DFT results

crystal, symmetry, functional, remark, calculated VBM–CBM gap [eV], measured
Mg2Cd3TeS4, I-4m2, DD-r2SCANH with spin-orbit coupling, -, 2.29, -
BeLi₂GeSe₄, I-4, r2SCAN meta-GGA, -, 2.30, -
KLiTe, P4/nmm, G0W0 with spin-orbit coupling, -, 4.04, -
GaSbO₄, Cmmm, r2SCANh, -, 3.00, -
ordered Mg₀.₇₅Zn₀.₂₅Te, P-43m, DD-r2SCANH with spin-orbit coupling, -, 3.08, -
InK₃P₂, Ibam, HSE06 hybrid DFT, -, 1.51, -
SmPrTe₃, Pnma, HSE06 hybrid DFT, 4f levels left out, 0.49, -
cubic SnBaO₃, -, an optimally tuned hybrid with spin-orbit coupling, -, 3.27, "band gap = 2.95 eV (cubic perovskite, single crystal, optical transmission)"
SnMgAsP, Cc, r2SCANh, -, 1.84, -
TlTeS, P1, HSEsol, -, 1.29, -
CdCa₂Sb₂, Pnma, HSE06+D3, -, 0.57, -
ScCuIn2, Cmcm, r2SCAN+rVV10, -, 0.00, -
Sn₂CaO₃, Pnma, HSE06 hybrid DFT, -, 2.42, -
V₃GaO₉, C2/c, DD-r2SCANH with spin-orbit coupling, -, 5.08, -
LaP₇, P2₁/c, DD-r2SCANH with spin-orbit coupling, -, 1.38, -
ScRbO₂, R-3m, an optimally tuned hybrid with spin-orbit coupling, -, 5.75, -